Benchmark for TlMo3Se3 (P63/m)

Band gap. Calculations give 0.00 eV with DFT-PBEsol, 0.00 eV with WC, 0.00 eV with DFT-r2SCAN, 0.00 eV with DFT-HSE06 and 0.00 eV with r2SCAN+rVV10. In the lab it is 0 eV (a metal, no gap).

Lattice constant c. Calculations give 4.471 Å with DFT-PBEsol. Measurements give 4.478 Å and 4.5 Å (Tl2Mo6Se6 type, X-ray diffraction).

Lattice constant a. Calculations give 8.877 Å with DFT-PBEsol. In the lab it is 8.94 Å (Tl2Mo6Se6 type, X-ray diffraction), 8.94 Å (hexagonal) and 8.918 Å (Tl2Mo6Se6 type, single crystal, X-ray diffraction).